- RbKNaBi [F-43m]: DFT-PBEsol speed of sound (longitudinal, polycrystalline) 2.438 km/s, polycrystalline transverse sound velocity 1.334 km/s, Θ$_D$ (elastic) 134.7 K
- V2AlC [R-3m]: DFT-PBEsol speed of sound (longitudinal, polycrystalline) 7.481 km/s, polycrystalline transverse sound velocity 3.923 km/s, Θ$_D$ (elastic) 571.9 K [expt.: V2AlC (211 MAX phase, P63/mmc): transverse speed of sound = 4913 m/s, Debye temperature = 696 K (from elastic constants); V2AlC (P63/mmc): longitudinal speed of sound = 7.989 km/s (polycrystal, ultrasonic speeds of sound)]